Within DFT (r2SCAN), Au₆Ga₂Al (space group P-62m, no. 189) (no spin) is found to have a heat of formation of -0.14 eV/atom.
Within r2SCAN+rVV10, Sc₄GeS₂ (space group Cmcm, no. 63) is found to have a heat of formation of -1.56 eV/atom.
Hf₂TiO₆ (space group C2/c, no. 15) was studied in DFT (r2SCAN), where its magnetization M equals 0.00 μ_B/atom.
Within DFT (r2SCAN), Sc5PdGe2 (space group Cmcm) is found to have a magnetization M of 0.00 μ_B/atom.
Within r2SCANh, a neutral missing selenium atom in Chevrel-phase MgMo₃Se₄ (space group P-1, no. 2) is found to have a net moment change per monovacancy (ΔM_vac) of 0.00 Bohr magnetons.
C on N's site in Ba3MoN4 (space group Pbca) was studied in the study of a defect (r2SCAN, against HSE06's band edges), where its energy of formation of the defect with the Fermi energy at the gap centre, in the growth limit that favours it equals 1.51 eV.
rutile TiO2 (space group P42/mnm) was studied in DFT (r2SCAN), where its calculated bandgap energy equals 2.22 eV. As measured, TiO2 (P42/mnm) has a band gap of 3.0 eV (rutile).
Mg2AlGe2P5 (space group P21) was studied in the study of doping limits (r2SCAN, against HSE06's band edges), where its n-type pinning energy below the CBM equals 0.69 eV, its E_F − E_V at the p-type doping limit equals 0.79 eV and its min(n-type doping limit below CBM, p-type doping limit above VBM) equals 0.69 eV.
The (121) surface of Mg2Ag3Ga (space group Cmmm) was studied in DFT (r2SCAN), where its specific surface energy equals 0.82 J/m².
Cd₂OSe (space group I-42d, no. 122) was studied in hybrid DFT (HSE06), where its magnetization M equals 0.00 μ_B/atom.
The (332) facet of dicobalt boride (Co₂B) (space group I4/mcm, no. 140) was studied in DFT (r2SCAN), where its E_vac − E_F equals 4.90 eV.
Within r2SCAN+rVV10, Ir₇As₅Te₃Se₈ (space group R3, no. 146) is found to have a heat of formation of -0.50 eV/atom.
Within r2SCAN+rVV10, Hg6Al(BF4)As2Te2F4 (space group P3m1) is found to have a heat of formation of -1.72 eV/atom.
Ba₆Mg₁₉Al₄ (space group F-43m, no. 216) (pH: 7) was studied in a Pourbaix diagram (r2SCAN, with tabulated energies of ions and oxides), where its energy above the Pourbaix hull at pH = 7 and E = 0 V equals 4.39 eV/atom, its fraction of non-O, non-H atoms dissolved or released as gas at pH 7 and 0 V equals 86 % and its Pilling–Bedworth ratio for the O-containing solids formed at pH 7 and 0 V equals 0.2.
Within DFT (r2SCAN), LiHF2 (space group R-3m) is found to have an incompressibility of 56 GPa.
A hydrogen interstitial defect in orthorhombic palladium disulfide was studied in r2SCAN+rVV10, against HSE06's band edges, where its donor depth below E_c equals 0.47 eV, its acceptor ionization energy ΔE_A from the valence band edge equals 0.39 eV, its depth of the defect's deepest level from the nearer band edge equals 0.39 eV and its formation energy of H_i⁺ at the VBM relative to H₂ gas equals 1.06 eV.
PbSm₂ZrO₇ (space group Imma, no. 74) was studied in DFT (r2SCAN) (remark: 4f levels left out), where its calculated bandgap energy equals 2.51 eV.
Within HSEsol, Ba₁₂Zn₁₂PdZrS₂₈ (space group I4/m, no. 87) is found to have a magnetization M of 0.00 μ_B/atom.
Rb2GeBr4 (space group P-1) was studied in DFT (r2SCAN), where its crystal density equals 3.31 g cm⁻³ and its cohesion energy equals 2.90 eV/atom.
Within DFT (r2SCAN), CuBe7Zn4 (space group R3m) is found to have an incompressibility of 122 GPa.
Ga₃Si₄S₃ (space group P-3m1, no. 164) was studied in r2SCAN+rVV10, where its heat of formation equals -0.43 eV/atom.
Within DFT (r2SCAN), KNiP (space group P4/nmm, no. 129) is found to have an incompressibility of 14 GPa.
Within the study of doping limits (r2SCAN, against HSE06's band edges), ScGa15N16 (space group I-43m) is found to have an E_F − E_V at the p-type doping limit of 0.27 eV and an n-type pinning energy below the CBM of -1.01 eV.
Within DFT (PBEsol), Ga2O3 (space group Pnma) is found to have a heat of formation of -1.93 eV/atom. As measured, Ga2O3 (monoclinic, C2/m) has a formation enthalpy of -1089.1 kJ/mol (298 K).
Within DFT (r2SCAN), Hf₄SiC₂ (space group Cmcm, no. 63) is found to have a volume of 15.4 A^3/atom.
HfTiSiN₄ (space group P4₁22, no. 91) was studied in DFT (r2SCAN), where its crystal density equals 6.87 g cm⁻³, its formation energy with respect to competing phases equals 218 meV atom⁻¹ and its cohesion energy equals 6.38 eV/atom.
ferric oxide (Fe₂O₃) (space group Ia-3, no. 206) was studied in r2SCAN+U, where its heat of formation equals -1.66 eV/atom. In experiments on Fe2O3 (α, R-3c), the formation enthalpy is -824.2 kJ/mol (298 K).
Within DFT (r2SCAN), NaReN₂ (space group P2₁/m, no. 11) is found to have a crystal density of 9.17 g cm⁻³, a formation energy with respect to competing phases of 233 meV atom⁻¹, a cohesion energy of 4.78 eV/atom and a density of states at the Fermi level of 0.19 per eV per atom.
Within DFT (r2SCAN), CsCl-type CuBe(110) surface (slab: large) is found to have an E_ads of H₂O (r2SCAN) of -0.53 eV.
GaCrO₃(201) surface (space group C2/c, no. 15) was studied in r2SCAN+U, where its specific surface energy equals 1.38 J/m².
Within r2SCANh, NaMo₂O₅ (space group C2/m, no. 12) is found to have a calculated bandgap energy of 0.00 eV.
Sc3CoGa2 (space group P4/mmm) was studied in DFT (r2SCAN), where its volume equals 17.7 A^3/atom.